Simulation summary

| formula | symmetry | case | method | remark | result | observed |
|---|---|---|---|---|---|---|
| trigonal Hf<sub>3</sub>TeS<sub>5</sub> | P31m, trigonal | - | rev-vdW-DF2 | - | m<sub>h</sub>* (harmonic average over directions) 0.359 m_0 | - |
| tetragonal BeMg<sub>4</sub>Te<sub>5</sub> | I-4, tetragonal | - | GGA-PBEsol | - | V/N 30.8 Å³/atom | - |
| Ba4CuAuBi2 | P4/mmm | - | HSE | - | formation energy per atom -0.80 eV per atom | - |
| rhombohedral Ti<sub>3</sub>CrB<sub>4</sub> | R-3m, rhombohedral | using the Ti<sub>3</sub>CrC<sub>4</sub> cell parameters | GGA-PBEsol | - | density of states N(E) averaged over approximately E<sub>F</sub> ± 0.2 eV 0.337 states/eV per atom | - |
| monoclinic Ba<sub>2</sub>Cu<sub>2</sub>Cr<sub>2</sub>TeS<sub>5</sub> | Pm, monoclinic | - | HSE | - | V/N 22.1 Å³/atom | - |
| tetragonal Pb<sub>3</sub>HgSe<sub>4</sub> | P4/mmm, tetragonal | - | r²SCAN | - | crystal density 8.389 g/cm^3; average distance from each atom to its closest neighbor 2.950 Å; lattice parameter a 4.319 Å; lattice constant c 12.08 Å; average distance from the Se site to its 6 nearest neighbors 3.042 Å | - |
| tetragonal Sr<sub>2</sub>Fe<sub>2</sub>OSe<sub>2</sub>F<sub>2</sub> | I4/mmm, tetragonal | FM | AM05+U | - | net spin moment 0.89 Bohr magnetons per atom | - |
| trigonal Hf<sub>2</sub>SnV<sub>2</sub>Te<sub>10</sub> | P-3m1, trigonal | - | rVV10 | - | density of states N(E) averaged over approximately E<sub>F</sub> ± 0.4 eV 0.651 states/eV per atom; DOS spin polarization near E<sub>F</sub> 45.32 %; VRH shear modulus G 11.67 GPa; E<sub>VRH</sub> 31.08 GPa; C<sub>11</sub> 56.44 GPa; C<sub>12</sub> 30.58 GPa | - |
| orthorhombic TiCoGe | Pnma, orthorhombic | - | N12 | - | density of states N(E) averaged over approximately E<sub>F</sub> ± 0.4 eV 0.831 states/eV per atom | - |
| TaW2ReS8 | Cm | +2% uniaxial strain along [001], other dimensions held | r2SCAN+D3(BJ) | - | density of states N(E) averaged over approximately E<sub>F</sub> ± 0.4 eV 0.326 states/eV per atom; strain energy 4.868 meV atom⁻¹; σ (uniaxial, tension positive) 4.255 GPa | - |
| orthorhombic C<sub>4</sub>H<sub>6</sub>I<sub>2</sub>N<sub>2</sub>Zn | Cmcm, orthorhombic | under an applied pressure of 4 GPa | r2SCAN+rVV10 | - | V/N 13.4 Å³/atom | C4H6I2N2Zn (Cmcm) at ambient pressure: volume 17.37 Å³/atom (220 K, diffraction) |
| tetragonal Ti<sub>2</sub>Ag<sub>5</sub> | I4/mmm, tetragonal | - | EAM (force field) | without LO-TO splitting | highest optical phonon frequency at Γ 257 1/cm | - |
| orthorhombic Cu<sub>5</sub>Fe | Cmmm, orthorhombic | - | BLYP | - | density of states N(E) averaged over approximately E<sub>F</sub> ± 0.2 eV 0.793 states/eV per atom; DOS spin polarization near E<sub>F</sub> -66.28 %; largest local spin magnetic moment μ<sub>spin</sub> 2.582 μB | - |
| triclinic AgAuGa<sub>2</sub>S<sub>8</sub> | P-1, triclinic | - | r²SCAN | - | formation energy per atom -0.21 eV per atom | - |
| GaAl4N5 | I-4 | +1% uniaxial strain along [110] | GGA-PBEsol | - | wavenumber of the lowest-lying optical phonon at the Brillouin zone centre (negative if imaginary) 245.2 1/cm; average high-frequency dielectric constant 4.851; n<sub>∞</sub> (orientational average) 2.203 | - |
| AgCuHgSnSe4 | Aem2 | - | r²SCAN | - | V/N 26.6 Å³/atom | - |
| BaSnO3 | Pm-3m | at 12 GPa | GGA-PBEsol | - | V/N 13.1 Å³/atom | BaSnO3 (Pm-3m) at ambient pressure: volume 13.87 Å³/atom (diffraction) |
| Ru3Ge | Pm-3m | - | r²SCAN | - | bulk elastic modulus 202 GPa | - |
| monoclinic Sc<sub>6</sub>SiC | P2/m, monoclinic | - | GGA-PBEsol | - | formation energy per atom -0.19 eV per atom | - |
| C12H10Cl2ZnN2O4 | P-1 | - | r2SCAN+D3(BJ) | doubtful | m<sub>h</sub>* (harmonic average over directions) 1.528 m_0 | - |
| trigonal Mn<sub>2</sub>SeTe | P3m1, trigonal | - | MACE-MPA-0 (machine-learned potential) | not the ground state | V/N 29.6 Å³/atom | - |
| hexagonal LuZr<sub>8</sub> | P6/mmm, hexagonal | - | r2SCAN+SOC | - | V/N 23.5 Å³/atom | - |
| tetragonal bismuth oxyselenide | I4/mmm, tetragonal | sheared by +1.5% between the [001] and [100] axes | HSE | - | m<sub>e</sub>* 0.19 m_0 | unstrained Bi2O2Se (I4/mmm): electron mass 0.37 m_e (along c) |
| orthorhombic manganese tetraboride | Immm, orthorhombic | sheared by +1.5% between the [001] and [100] axes | v2-sregTM | - | net spin moment 0.12 Bohr magnetons per atom | - |